How well do first-principles methods describe BaNdFe2O5 (P4/mmm)?

Volume. In the lab it is 13.31 Å³/atom (diffraction), 13.40 Å³/atom (diffraction), 13.35 Å³/atom (diffraction) and 13.44 Å³/atom (diffraction). Calculations give 13.31 Å³/atom with r2SCAN+U.